compound; space group; case; theory; remark; result; experiment
rock-salt SSc; No. 225; -; DFT-PBE; -; "density of states within about 0.2 eV of the Fermi level 0.543 states/eV per atom; mean Fermi velocity 7.135 10⁵ m/s; Drude plasma energy (mean over directions) 6.501 eV; resistivity times mean free path, ρλ (mean over directions) 8.771 10⁻¹⁶ Ω m²"; -
MnZn3; Pm-3m; -; DFT (LDA); not the ground state; "density of states within about 0.2 eV of the Fermi level 0.550 states/eV per atom; mean Fermi velocity 4.375 10⁵ m/s; spin polarisation near the Fermi level -0.89 %; largest spin moment on one atom 2.341 μB"; MnZn3 (α): ordered moment 2.5 μB (for Mn, neutron diffraction)
diamond-cubic Ge; Fd-3m; -; DFT-PBEsol; -; "density of states within about 0.2 eV of the Fermi level 0.018 states/eV per atom; shear modulus (Hill average) 47.41 GPa; Young's modulus (Hill average) 115.5 GPa; elastic constant C11 115.2 GPa; elastic constant C12 45.12 GPa; elastic constant C44 58.05 GPa"; shear modulus 56.4 GPa (treated as isotropic solid), Young's modulus 132 GPa, C11 129 GPa (diamond), C12 48 GPa (cubic, single crystal, 298 K), C44 67 GPa (cubic, single crystal, 298 K, adiabatic)
Hf₄Ta₃ intermetallic; No. 44; -; WC; -; density of states within about 0.2 eV of the Fermi level 1.293 states/eV per atom; -
scandium yttrium nitride (Sc₃Y₂N₅); No. 139; at the lattice parameters of Sc₃In₂N₅; DFT-PBE; -; density of states within about 0.2 eV of the Fermi level 0.028 states/eV per atom; -
TaSi2; I4/mmm; -; r²SCAN+rVV10; -; "density of states within about 0.2 eV of the Fermi level 0.261 states/eV per atom; mean Fermi velocity 8.016 10⁵ m/s; shear modulus (Hill average) 155.9 GPa; Young's modulus (Hill average) 368.8 GPa; elastic constant C11 294.5 GPa; elastic constant C12 144.3 GPa"; "TaSi2 (P6222): Young's modulus 337 GPa (293 K); TaSi2 (P6422): shear modulus 151 GPa (295 K, resonant ultrasound spectroscopy)"
ZnSiN2; P-6m2; -; DFT (LDA); -; "density of states within about 0.2 eV of the Fermi level 0.405 states/eV per atom; mean Fermi velocity 3.607 10⁵ m/s"; -
cubic Laves phase V₂Zr; -; -; DFT-r2SCAN; -; density of states within about 0.2 eV of the Fermi level 2.079 states/eV per atom; -
hafnium tantalum niobium nitride (HfTaNb₂N₄); No. 166; -; DFT (LDA); -; density of states within about 0.2 eV of the Fermi level 0.375 states/eV per atom; -
Ti2MoN3; P-3m1; -; DFT-PBEsol; -; density of states within about 0.2 eV of the Fermi level 0.511 states/eV per atom; -
PdSi; Pm-3m; at 1.5 GPa; WC; -; "density of states within about 0.2 eV of the Fermi level 0.331 states/eV per atom; mean Fermi velocity 9.367 10⁵ m/s"; -
Ti3MoN2; Imm2; -0.75% uniaxial strain along [010]; DFT (LDA); -; "density of states within about 0.2 eV of the Fermi level 0.661 states/eV per atom; energy relative to the unstrained cell 0.667 meV/atom; uniaxial stress, positive in tension -2.549 GPa"; -
PdPtTe2; Pmmm; +1.5% uniaxial strain along [001]; WC; -; "density of states within about 0.2 eV of the Fermi level 0.229 states/eV per atom; mean Fermi velocity 4.629 10⁵ m/s"; -
CoGePtSi; No. 11; -; optB88-vdW; -; density of states within about 0.2 eV of the Fermi level 0.220 states/eV per atom; -
hcp Zn; P63/mmc; -; PBE+D3(BJ); -; "density of states within about 0.2 eV of the Fermi level 0.182 states/eV per atom; mean Fermi velocity 14.36 10⁵ m/s"; -
C₂N₃Nb₄Ti; No. 166; pressurized to 7.5 GPa; DFT-PBE; -; density of states within about 0.2 eV of the Fermi level 0.385 states/eV per atom; -